PBEsol run on α-Zn2V2O7 finished: cell volume per atom = 13 Å^3/atom [observed: Zn2V2O7 (C2/m): volume 12.71 Å³/atom (diffraction)]